Crystal & Symmetry & Case & Method & Remark & Result & lab value \\
\hline
Ca2CoC2N2 & Ibam & Al substituting for Co, 1 in 4 & PBEsol & - & substitution energy 2.14 eV & - \\
Cu2MnSiS4 & Pmn21 & - & PBEsol & - & maximum local spin moment 4.045 μ_B & ordered moment = 4.1 μB (for Mn, 2 K, neutron powder diffraction) \\
orthorhombic perovskite neodymium scandate & - & - & r²SCAN & - & total magnetic moment per atom 0.60 μ_B/atom & - \\
CuSrGe & P2$_1$3, #198 & (001) surface, 12.9 Å thick film & r²SCAN & doubtful: it includes the strain energy of another functional's geometry & surface energy per unit area 0.87 J/m2 & - \\
Cs2TlTiCl6 & R-3 & Se substituting for Cl, 1 in 18 & PBEsol & - & net spin magnetization integrated over the cell 2 μ_B; maximum local spin moment 0.767 μ_B & - \\
ScY$_2$Ge$_2$ & P4/mbm, #127 & (100) surface, 3.6 Å thick film & SevenNet-0 (machine-learned potential) & - & surface energy per unit area 1.28 J/m2 & - \\
Pt$_3$Ir$_3$Mo$_2$ & Pm, #6 & - & MACE-MPA-0 (machine-learned potential) & - & average volume per atom 14.8 Å3/atom & - \\
GaAlRu & Fdd2, #43 & - & HSE03 & doubtful: it includes the strain energy of another functional's geometry & excess enthalpy over a mechanical mixture of Fddd RuAl$_2$ and Fddd RuGa$_2$ -17.82 meV per atom & - \\